First-principles data

Q: What does GGA-PBEsol give for ZrGe2 in P6222?
A: The density of states within about 0.2 eV of the Fermi level is 0.419 states/eV per atom.

Task: estimate the GGA-PBEsol result for Nb8Ti in I4/mmm (-2.4% (100) biaxial strain).
Answer: density of states within about 0.2 eV of the Fermi level 1.512 states/eV per atom, energy relative to the unstrained cell 16.87 meV/atom and mean in-plane stress, positive in tension -6.577 GPa

Q: What does RPA@r2SCAN give for NaBeP in P63/mmc?
A: The energy of formation is -0.6 eV per atom.

Q: What does GGA-PBEsol give for Cd6HgSe7 in R3m?
A: The volume is 28 Å³ per atom.

Task: estimate the MACE-MPA-0 (machine-learned potential) result for V8Nb in I4/mmm.
Answer: lowest optical phonon at the zone centre (negative if imaginary) 123.1 cm⁻¹

Task: estimate the SCAN+rVV10 result for Ba4PbO5 in I4/m (remark: doubtful).
Answer: hole mass (harmonic mean over directions) 0.822 m_e

Task: estimate the r2SCAN+D3(BJ) result for C16H8N2 in P-1 (under 1 GPa pressure).
Answer: calculated smallest direct gap 1.490 eV

Q: What does N12 give for BiS in C2/m?
A: The density of states within about 0.2 eV of the Fermi level is 0.176 states/eV per atom and the mean Fermi velocity is 4.416 10⁵ m/s.

Q: What does r²SCAN give for NaCuS in Cmcm (remark: doubtful: it includes the strain energy of another functional's geometry)?
A: The energy of formation is -0.8 eV per atom.

Task: estimate the optB88-vdW result for InGa3Al4N2Sb6 in Cm (remark: doubtful: it includes the strain energy of another functional's geometry).
Answer: energy of formation -0.1 eV per atom

Q: What does vdW-DF give for CrTi2HfN4 in R3m?
A: The density of states within about 0.2 eV of the Fermi level is 0.330 states/eV per atom, the spin polarisation near the Fermi level is -23.03 % and the largest spin moment on one atom is 2.195 μB.

Task: estimate the HSE12s result for CeV2 in P6/mmm.
Answer: density of states within about 0.2 eV of the Fermi level 1.199 states/eV per atom and mean Fermi velocity 3.128 10⁵ m/s

Q: What does GGA-PBEsol give for SnS2 in Fd-3m (under 1 GPa pressure)?
A: The volume is 23 Å³ per atom.

Task: estimate the MS0 result for InP in Pm-3m.
Answer: volume 20 Å³ per atom
When InP (F-43m) is measured, the volume is 25.41 Å³/atom (diffraction).

Q: What does r²SCAN give for ZrRh2Cu in I4/mmm?
A: The volume is 15 Å³ per atom.

Task: estimate the PBEsol+DMFT result for Hf3TiP4 in P3m1.
Answer: largest lasting moment of a d shell in the paramagnet 0.109 μB, largest instantaneous moment of a d shell 1.604 μB and mass enhancement of the quasiparticles 1.065

Task: estimate the WC result for MnPt4Co5 in P4/m.
Answer: density of states within about 0.2 eV of the Fermi level 1.324 states/eV per atom, spin polarisation near the Fermi level -49.55 % and largest spin moment on one atom 3.042 μB

Task: estimate the MS1 result for Cs2LiSbCl6 in Fm-3m.
Answer: volume 30 Å³ per atom

Task: estimate the GGA-PBEsol result for Ga4AlAs5 in I-4 (+1% biaxial strain in the (001) plane).
Answer: volume 23 Å³ per atom

Q: What does HSE06+D3 give for C5FeO5 in C2/c (-2% (001) biaxial strain) (remark: doubtful)?
A: The hole mass (harmonic mean over directions) is 6.156 m_e.

Q: What does GGA-PBEsol give for V5CdC2 in Immm?
A: The elastic Debye temperature is 538.1 K.

Q: What does r2SCAN+D3(BJ) give for tetradymite-type Sb2SeTe2 in R-3m (strained +5.4% in shear between [1-100] and [0001])?
A: The energy relative to the unstrained cell is 3.817 meV/atom and the shear stress is 0.595 GPa.

Q: What does HSEsol give for Sr3TiSiO7 in I4mm?
A: The volume is 12 Å³ per atom.

Task: estimate the GGA-PBEsol result for AuO in P21/c.
Answer: volume 14 Å³ per atom

Q: What does GGA-PBEsol give for Co3GaAl2In in C2/m (-4.5% biaxial strain in the (001) plane, other dimensions held)?
A: The net moment is 0.1 μB per atom.

Task: estimate the RPA@PBEsol result for VRu4Ge3 in I4/mmm (remark: doubtful: it includes the strain energy of another functional's geometry).
Answer: energy of formation -0.3 eV per atom

Q: What does PET-OMat-S (machine-learned potential) give for NbTaGe in I4/mmm?
A: The elastic constant C44 is 27.08 GPa and the Poisson's ratio (Hill average) is 0.407.

Task: estimate the PET-OMAD-S (machine-learned potential) result for RbAlPH in P63mc.
Answer: lowest optical phonon at the zone centre (negative if imaginary) 61.91 cm⁻¹

Q: What does HSE give for RbRaF6 in P3 (remark: doubtful: it includes the strain energy of another functional's geometry)?
A: The energy of formation is -1.9 eV per atom.

Task: estimate the GGA-PBEsol result for La2AlGaO6 in R-3.
Answer: lowest optical phonon at the zone centre (negative if imaginary) 26.57 cm⁻¹, onset of strong absorption (10 per μm) 4.886 eV, reflectance at 589 nm 15.27 %, refractive index at 589 nm 2.283, extinction coefficient at 589 nm 0.000 and refractive index at 193 nm 2.507

Q: What does r²SCAN give for Bi2TeO6 in Cmce (-1% biaxial strain in the (100) plane)?
A: The energy relative to the unstrained cell is 2.274 meV/atom and the mean in-plane stress, positive in tension is -2.495 GPa.

Task: estimate the optB88-vdW result for TaAsP in P2/c.
Answer: calculated band gap 0.0 eV